{"formula": "orthorhombic Mg6Au5", "sg": "Immm", "xc": "r2SCAN", "11 component of the elastic stiffness tensor in Voigt notation [GPa]": 133, "12 component of the elastic stiffness tensor in Voigt notation [GPa]": 67.9, "13 component of the elastic stiffness tensor in Voigt notation [GPa]": 36.5, "22 component of the elastic stiffness tensor in Voigt notation [GPa]": 109, "23 component of the elastic stiffness tensor in Voigt notation [GPa]": 65.2, "33 component of the elastic stiffness tensor in Voigt notation [GPa]": 129}
{"formula": "Fe2(C2O4)(HPO4)2·4H2O", "sg": "P21/c", "xc": "r²SCAN+U+rVV10", "P 3p electron count per atom (filled states)": 1.1, "occupied P 3p band center relative to the valence band maximum [eV]": -5.15, "O 2p electron count per atom (filled states)": 5.0, "occupied O 2p band center relative to the valence band maximum [eV]": -3.21}
{"formula": "La4C2Se", "sg": "R-3m", "xc": "r²SCAN+rVV10", "ε1 at 633 nm": 7.7, "imaginary part of the dielectric constant at a wavelength of 633 nm": 13}
{"formula": "monoclinic ordered AuBSe1.5S0.5", "sg": "C2", "xc": "r2SCAN", "hydrostatic bulk modulus [GPa]": 89.6}
{"formula": "Cr2VO5", "sg": "I41/amd", "xc": "r²SCAN+U", "electric field gradient Vzz at Cr [×10²¹ V/m²]": 2.97, "(Vxx − Vyy)/Vzz at the Cr site": 0.89, "modulus of the chromium nuclear quadrupole coupling e²Qq/h [MHz]": 10.8, "highest-frequency Cr NQR line [MHz]": 6.06, "electric field gradient Vzz at V [×10²¹ V/m²]": 10.5, "(Vxx − Vyy)/Vzz at the V site": 0.00}
{"formula": "tetragonal TlCrF3", "sg": "P4/mbm", "xc": "r²SCAN+U", "magnetic moment per atom [μB/atom]": 0.00}
{"formula": "orthorhombic K3Al2Bi3", "sg": "Cmcm", "xc": "r2SCAN", "non-SOC r2SCAN band gap [eV]": 0.60}
{"formula": "K3GeTe3", "sg": "C2/c", "xc": "r²SCAN+rVV10", "volume [A^3/atom]": 36.7, "experimental value": "volume 37.66 Å³/atom (diffraction)"}